As measured, Zr0.5Ti0.5O2 (columbite-type (alpha-PbO2), disordered cations, Pbcn) has a bulk modulus of 144 GPa (ceramic, 300 K, high-pressure x-ray diffraction).
Task: estimate the rigid-ion Morse (force field) result for ordered Zr0.5Ti0.5O2 in No. 119.
Answer: bulk modulus 194 GPa

Q: What does PET-MAD-S 1.6+D3(BJ) (machine-learned potential) give for YSc5N6 in No. 10?
A: The bulk modulus is 190 GPa.

Q: What does vdW-DF-C09 give for β-MgCl2 in P-3m1?
A: The bulk modulus is 27 GPa.

Task: estimate the DFT-PBE result for VCoSi in No. 216.
Answer: bulk modulus 193 GPa

Q: What does DFT-PBEsol give for Cd2Zn3Te5 in I-4m2?
A: The bulk modulus is 47 GPa.

Task: estimate the DFT-PBEsol result for In6P5As in No. 8.
Answer: bulk modulus 66 GPa

Q: What does DFT-PBE give for ordered Hf0.5Zr0.5GeO4 in No. 21?
A: The bulk modulus is 168 GPa.

Q: What does DFT-PBE give for In2PO5 in No. 2?
A: The bulk modulus is 81 GPa.

Q: What does PET-MAD-S 1.6 (machine-learned potential) give for AgAl6 in No. 148?
A: The bulk modulus is 92 GPa.

Task: estimate the DFT-r2SCAN result for AlInGa4P3As3 in No. 1.
Answer: bulk modulus 77 GPa

Q: What does DFT-PBEsol give for ordered Al0.5In0.5P in No. 115?
A: The bulk modulus is 77 GPa.

Task: estimate the PET-MAD-S 1.6 (machine-learned potential) result for TaNb2V2N5 in No. 156.
Answer: bulk modulus 280 GPa